Computed values

antifluorite Li2S, -2% strain applied along the [111] axis / DFT-PBEsol (remark: doubtful) / volume 15 Å³ per atom [lab value: unstrained Li2S (Fm-3m): volume = 15.62 Å³/atom (diffraction)]
tetragonal niobium zirconium titanium nitride NbZrTi2N4 (P4/mmm, No. 123) / DFT-PBEsol / volume 10 Å³ per atom
cubic intermetallic Ba3Li (Fm-3m, No. 225) / PET-OMAD-S (machine-learned potential) / shear modulus (Hill average) 3.37 GPa / Young's modulus (Hill average) 8.74 GPa / highest zone-centre vibration of the computed cell 156.2 cm⁻¹ / Poisson's ratio (Hill average) 0.297 / longitudinal speed of sound in a polycrystal 1.787 km/s / transverse speed of sound in a polycrystal 0.961 km/s
rock-salt LiF / PBEsol0 / calculated band gap 12.1 eV [lab value: band gap = 14.0 eV (rock-salt, approximate)]